Within r²SCAN, a (0001)-oriented surface of RuCu2Al6 in P-3m1, no. 164 (10.2 Å film) is found to have a surface energy per unit area of 1.41 J m-2.

Within MACE-MPA-0 (machine-learned potential), a neutral Hf-on-Ti antisite (site 3 of 3) in HfTi3O8 in Cm (36-atom cell, from the pure elements) is found to have an E_f of -1.49 eV.

Within r²SCAN, the (010) surface of Hg4ZnSe4Te in Imm2 (8.7 Å film) is found to have an EA of 4.53 eV.

A (1 1 0)-oriented surface of MgSc3Ni2 in P4/mmm, no. 123 (6.7 Å film) was studied in r²SCAN, where its vacuum work function equals 3.48 eV.

V_Zn⁰ in BaAg10Zn2 in P-1, no. 2 (26-atom cell, from the pure elements) was studied in r²SCAN+SOC (remark: doubtful: it includes the strain energy of another functional's geometry), where its E_f equals 0.95 eV.

Ni4Cu4AlIn5 in Amm2, no. 38 was studied in HSE06 (remark: doubtful: it includes the strain energy of another functional's geometry), where its ΔEf equals -0.12 eV per atom.

A (0 0 1)-oriented surface of IrNi2 in I4/mmm, no. 139 (15.4 Å film) was studied in PBEsol, where its mean density of states in a window of roughly ±0.2 eV centred on EF equals 1.780 states/eV per atom.

Within HISS, the (100) surface of Cd5Se3Te2 in I-4m2 (4.4 Å film) is found to have a calculated band gap of 2.83 eV. As measured, CdSe0.6Te0.4 (hexagonal, P63mc) has a band gap of 1.55 eV (film, optical absorption).

W_Nb in β-W-type Nb3In (1 in 24) was studied in HSE12, where its mean density of states in a window of roughly ±0.4 eV centred on EF equals 0.957 states/eV per atom.

W substituting for V in Ta2VMoC2 in P3m1 (1 in 4) was studied in r²SCAN+rVV10, where its mean density of states in a window of roughly ±0.4 eV centred on EF equals 0.400 states/eV per atom.

Within TM, ordered Ge1.5Si1.5C in Pmm2, no. 25 is found to have a mean density of states in a window of roughly ±0.4 eV centred on EF of 0.073 states/eV per atom.

Within HSE06, a (1 0 0)-oriented surface of Ba2PbF6 in Immm, no. 71 (6.4 Å film) is found to have a mean nearest-neighbor separation of 2.541 Å, an extent of the slab's atomic coordinates along the surface normal of 4.133 Å and a shortest interatomic distance of 2.409 Å.